V2WO7 in Imm2 | r2SCAN+U+rVV10 | theoretical least direct gap: 0.71 eV
Sr3Ni2O6 in R-3c | r2SCAN+U | theoretical least direct gap: 1.86 eV
CuCr3S5 in Pna2_1 | HSE06 hybrid DFT | theoretical least direct gap: 1.12 eV
Be3(BO3)(CO3)(OH) in P1 | HSE06 hybrid DFT | theoretical least direct gap: 7.60 eV | density: 2.34 g/cm³ | energy above competing phases: 30 meV/atom
ScSnSbS5 in P21/m | r2SCAN+rVV10 | theoretical least direct gap: 1.51 eV
bismuth thioiodide (BiSI) in P3m1 | HSE06 hybrid DFT | theoretical least direct gap: 2.62 eV | theoretical band gap with spin-orbit coupling: 1.27 eV; vs observed: BiSI (Pnma): smallest direct gap = 1.63 eV (room-temperature photoluminescence peak), band gap = 1.63 eV (band-edge photoluminescence peak at room temperature)
Rb10MnGa9O20(OH)4 in P1 | HSE06 hybrid DFT | theoretical least direct gap: 1.91 eV | theoretical band gap with spin-orbit coupling: 1.90 eV
Cu3Zn2O5 in C2 | r2SCAN meta-GGA | theoretical least direct gap: 1.07 eV
MnFeGeO4 in Pnma | r2SCAN+U+rVV10 | theoretical least direct gap: 1.50 eV
Si2CO6 in P2_1/c | r2SCAN+rVV10 | theoretical least direct gap: 6.00 eV
copper diarsenate (Cu2As2O7) in C2/m | r2SCAN+U | theoretical least direct gap: 2.57 eV
MgAs2O6 in P-31m | r2SCAN+U | theoretical least direct gap: 4.19 eV
AlCrGeSe5 in P-1 | r2SCAN+rVV10 | theoretical least direct gap: 0.60 eV
YAl3N4 in Pca2_1 | r2SCAN meta-GGA | theoretical least direct gap: 1.31 eV
Na6Cd2O2(O2)3 in R3m | HSE06 hybrid DFT | theoretical least direct gap: 1.57 eV | theoretical band gap with spin-orbit coupling: 1.56 eV
calcium metaborate (CaB2O4) in P6_3 | HSE06 hybrid DFT | theoretical least direct gap: 7.84 eV
RbAgF4 in I4/mcm | r2SCAN meta-GGA | theoretical least direct gap: 2.38 eV
Hg2TeI2 in I-42d | HSE06 hybrid DFT | theoretical least direct gap: 0.90 eV | theoretical band gap with spin-orbit coupling: 0.67 eV
CuRuO3 in P2_1/c | r2SCAN meta-GGA | theoretical least direct gap: 0.35 eV
CaO in F-43m | r2SCAN meta-GGA | theoretical least direct gap: 4.38 eV; vs observed: CaO (NaCl structure, Fm-3m): smallest direct gap = 6.88 eV (2 K, at X)
RaZrO3 in Pm-3m | HSE06 hybrid DFT | theoretical least direct gap: 4.84 eV
MoS3 in P1 | r2SCAN+rVV10 | theoretical least direct gap: 1.56 eV
Fe9In3O16 in P1 | r2SCAN+U | theoretical least direct gap: 0.77 eV
NaTaO2 in P6_3/mmc | HSE06 hybrid DFT | theoretical least direct gap: 2.38 eV | theoretical band gap with spin-orbit coupling: 2.29 eV